Simulation summary

compound & space group & system & functional & remark & result & experiment \\
\hline
Hg3Sb & Pmm2 & on the lattice of Ag3Sb & PBEsol & - & density of states N(E) averaged over approximately E$_{F}$ ± 0.2 eV 0.401 states/eV per atom; average v$_{F}$ 9.933 10⁵ m/s & - \\
cubic V$_{3}$InN$_{4}$ & No. 221 & - & r2SCAN & not the ground state & density of states N(E) averaged over approximately E$_{F}$ ± 0.2 eV 0.671 states/eV per atom; spin polarization around the Fermi energy 76.47 %; max. atomic spin moment m$_{s}$ 1.422 μ_B & - \\
IrRuCl6 & - & sheet & PBEsol & - & density of states N(E) averaged over approximately E$_{F}$ ± 0.2 eV 0.869 states/eV per atom; spin polarization around the Fermi energy -92.25 %; max. atomic spin moment m$_{s}$ 0.639 μ_B & - \\
orthorhombic Cu$_{2}$In & No. 38 & - & vdW-DF & - & density of states N(E) averaged over approximately E$_{F}$ ± 0.2 eV 0.312 states/eV per atom & - \\
cubic HfNb$_{2}$ & No. 227 & - & SCAN & - & density of states N(E) averaged over approximately E$_{F}$ ± 0.2 eV 1.834 states/eV per atom & - \\
HfSnSe$_{4}$ & - & two-dimensional crystal & LDA & - & density of states N(E) averaged over approximately E$_{F}$ ± 0.2 eV 0.195 states/eV per atom & - \\
FeO & Fm-3m & +3% uniaxial strain along [111] & PBEsol & - & density of states N(E) averaged over approximately E$_{F}$ ± 0.2 eV 0.661 states/eV per atom; average v$_{F}$ 2.922 10⁵ m/s; spin polarization around the Fermi energy -92.68 %; max. atomic spin moment m$_{s}$ 3.604 μ_B; strain energy E$_{s}$ 2.713 meV atom⁻¹; tension-positive uniaxial stress 2.935 GPa & FeO (Fm-3m): ordered moment = 4.03 μB (for Fe, for the composition Fe₀.₉₉O, at 8 K, by neutron diffraction, on a powder) \\
tetragonal Pd$_{2}$PtNi$_{5}$ & No. 123 & - & PBE & - & density of states N(E) averaged over approximately E$_{F}$ ± 0.2 eV 1.555 states/eV per atom; spin polarization around the Fermi energy -72.64 %; max. atomic spin moment m$_{s}$ 0.750 μ_B & - \\